Formula	Symmetry	Case	Theory	Remark	Result	measured
monoclinic MoNbN$_2$	Cm	-1% biaxial strain in the (001) plane	GGA-PBEsol	-	cell parameter a 12.32 Å; unit-cell edge length b 2.849 Å; c-axis length 7.588 Å; crystal density 8.967 g/cm^3; mean nearest-neighbour distance 2.154 Å; smallest first-neighbour distance of niobium 2.158 Å	-
hexagonal MoWSe$_4$	P$\bar{6}$m2	+1.5% biaxial strain in the (0001) plane	PBE+D3(BJ)	-	strain perpendicular to the (0001) plane -0.576 %	-
TiO2(B)	C2/m	-3% biaxial strain in the (001) plane	GFN1-xTB (tight binding)	-	strain energy per atom 19.29 meV atom⁻¹; mean in-plane normal stress in the tension-positive convention -10.22 GPa	-
rhombohedral TiHfPb$_2$O$_6$	R3m	-	SevenNet-l3i5 (machine-learned potential)	-	E − E(P4/mmm) -25.41 meV atom⁻¹	-
monoclinic Mn$_3$AgO$_2$F$_6$	P2$_1$/c	-	PBE+U	-	maximum local spin moment 4.120 Bohr magnetons	-
elpasolite InAgCs$_2$Cl$_6$	-	+3% biaxial strain in the (001) plane	GGA-PBEsol	-	strain energy per atom 6.189 meV atom⁻¹; mean in-plane normal stress in the tension-positive convention 1.009 GPa	-
orthorhombic NaNO$_2$	Imm2	+1.6% uniaxial strain along [010], other dimensions held	CHGNet 0.3.0 (machine-learned potential)	doubtful: it relaxed to a cell whose proportions differ from the given one's by over 8%; without LO-TO splitting	highest phonon wavenumber at q = 0 (without LO–TO splitting) 1272 cm⁻¹	unstrained NaNO2 (ferroelectric, Imm2): highest zone-centre phonon 1320 cm⁻¹ (298 K, A1 internal mode nu1, only TO modes listed)
orthorhombic Al$_2$NiCu$_2$Ag$_3$	Amm2	-	GGA-PBEsol	-	crystal density 8.363 g/cm^3; mean nearest-neighbour distance 2.600 Å; cell parameter a 4.363 Å; unit-cell edge length b 5.400 Å; c-axis length 9.495 Å; average Al-site bond length (12 nearest neighbors) 2.706 Å	-
fcc Ni	-	-	r2SCAN meta-GGA	-	volume 11 Å³/atom	volume 10.94 Å³/atom (diffraction)
monoclinic ZrNa$_4$CO$_6$	C2	-	PET-OMat-S (machine-learned potential)	-	volume 15 Å³/atom	-
rhombohedral GaIn$_6$Te$_6$Se	R3m	+1% biaxial strain in the (0001) plane	GGA-PBEsol	doubtful	strain energy per atom 1.140 meV atom⁻¹	-
orthorhombic B$_2$NP	Cmm2	-	PBE+D3(BJ)	-	calculated E$_{gap}$ 0.6 eV	-
BaCaZr2O6	I-42m	in the SrCaZr2O6 lattice	r2SCAN meta-GGA	-	mean nearest-neighbour distance 2.183 Å; average Ba-site bond length (8 nearest neighbors) 2.796 Å	-
monoclinic PtTaTe$_4$	P2/m	at 6 GPa	optB88-vdW	-	volume 26 Å³/atom	-
tetragonal Al$_2$Cu	I4/mmm	-	PET-OMat-S (machine-learned potential)	without LO-TO splitting	highest phonon wavenumber at q = 0 (without LO–TO splitting) 269 cm⁻¹	-
trigonal AlGaN$_2$	P3m1	-1% biaxial strain in the (0001) plane	GGA-PBEsol	-	cell parameter a 3.116 Å; c-axis length 5.127 Å; crystal density 4.804 g/cm^3; mean nearest-neighbour distance 1.902 Å; smallest first-neighbour distance of aluminum 1.894 Å; maximum first-shell bond length around aluminum 1.895 Å	-
hexagonal BiLi$_3$	P6$_3$/mmc	+2.4% uniaxial strain along [11-20], other dimensions held	GGA-PBEsol	-	strain energy per atom 1.994 meV atom⁻¹; σ (uniaxial, tension positive) 1.510 GPa	-
tetragonal Ge$_5$SnN$_8$	I$\bar{4}$	-	HSE06@PBE	-	calculated minimum vertical band gap 2.783 eV	-
trigonal PbGe$_3$	P3m1	-	PET-OMAD-S (machine-learned potential)	-	bulk modulus B$_0$ 46 GPa	-
tetragonal Cr$_2$SeTe	P4mm	+2.4% uniaxial strain along [100], other dimensions held	DFT-LDA	-	electronic DOS in a window of about ±0.2 eV centered on the Fermi energy 0.931 states/eV per atom; mean Fermi speed 2.044 10⁵ m/s; spin polarisation in the vicinity of the Fermi level 40.90 %; maximum local spin moment 0.377 Bohr magnetons	-
trigonal Al$_2$ScYO$_6$	P$\bar{3}$m1	-	SevenNet-0+D3(BJ) (machine-learned potential)	without LO-TO splitting	highest phonon wavenumber at q = 0 (without LO–TO splitting) 823 cm⁻¹	-
tetragonal SnTi$_2$Ba$_3$O$_9$	P4/mmm	at 4 GPa	r2SCAN meta-GGA	-	volume 13 Å³/atom	-
Sn2BiTaO6	Fm-3m	-	SevenNet-l3i5 (machine-learned potential)	-	lowest q = 0 optical phonon frequency ν$_{opt}$ (minus sign if imaginary) -219.7 cm⁻¹	-
Sr2HfTiO6	Amm2	-	MACE-MPA-0 (machine-learned potential)	-	bulk modulus B$_0$ 134 GPa	-
orthorhombic Zr$_2$PbSnO$_6$	Pmm2	-	DFT-LDA	-	CBM effective mass 0.35 m0	-
Zn2SeTe	P3m1	-	HSE06 hybrid DFT	-	calculated minimum vertical band gap 1.674 eV	ZnSe0.5Te0.5 (alloy, F-43m): band gap 2.12 eV
trigonal MnBN$_2$	P$\bar{3}$m1	at 8 GPa	rev-vdW-DF2	doubtful	magnetization M 0.1 μ_B/atom	-
orthorhombic SnZnY	Ima2	on the lattice of LaZnSn	GGA-PBEsol	-	electronic DOS in a window of about ±0.2 eV centered on the Fermi energy 0.541 states/eV per atom	-
ZrMoN2	P-3m1	P-3m1 order with 62% unlike pairs	GGA-PBEsol	-	crystal density 8.210 g/cm^3; mean nearest-neighbour distance 2.212 Å; cell parameter a 5.900 Å; c-axis length 5.776 Å	-
sigma-AlTa$_2$	-	-1% uniaxial strain along [110]	GGA-PBEsol	-	electronic DOS in a window of about ±0.4 eV centered on the Fermi energy 0.624 states/eV per atom; strain energy per atom 1.433 meV atom⁻¹; σ (uniaxial, tension positive) -2.726 GPa	-
monoclinic AlTi$_2$N$_3$	C2/m	-	GGA-PBE	-	bulk modulus B$_0$ 262 GPa	-
Zn4S3Se	P3m1	-	r2SCAN+SOC	-	formation energy from the elements -0.9 eV per atom	-